At the HSE level, Zr3AlTe in Cmcm shows a mean atomic volume of 24.1 Å³/atom.
At the GGA-PBEsol level, Ti2Ru3Ni2Al3 in P4mm shows a mean atomic volume of 13.1 Å³/atom.
At the HSE level, V3MoN2 in P3m1 shows a mean atomic volume of 10.7 Å³/atom.
According to HSE, Cu2TeSe6 in P-31m has a mean atomic volume of 20.4 Å³/atom.
At the r²SCAN level, gamma-magnesium hydride shows a mean atomic volume of 9.8 Å³/atom. As measured, MgH2 (P42/mnm) has a volume of 10.27 Å³/atom (diffraction).
At the LDA level, Sb4N6Se in Pnnm (at 2 GPa) shows a mean atomic volume of 14.9 Å³/atom.
According to r²SCAN, BaYAgSe3 in Cmcm has a mean atomic volume of 27.2 Å³/atom. When it is measured, the volume is 26.36 Å³/atom (diffraction).
According to revTPSS, Cu2GaAlO4 in P-3m1 (+1.6% biaxial strain in the (0001) plane) has a mean atomic volume of 10.8 Å³/atom.